We ran HSE06 on Li4Sn2S5O [Cm, #8] and found that its volume is 19.9 Å³/atom.
As measured, CuInSe2 (I-42d) has a bulk modulus of 72 GPa (X-ray diffraction in a diamond anvil cell). We ran PET-OMat-S (machine-learned potential) on copper indium diselenide [Ima2, #46] (ordered Ima2 structure) and found that its bulk modulus is 52 GPa.